{"formula": "Ag6V2O5(AsO4)2", "sg": "C2/c", "xc": "r²SCAN", "calculated Eg [eV]": 1.48}
{"formula": "Zn2(BO3)(OH)", "sg": "P21", "xc": "HSE06", "calculated Eg [eV]": 4.98, "expt.": "band gap = 5.33 eV (powder, 295 K, diffuse reflectance)"}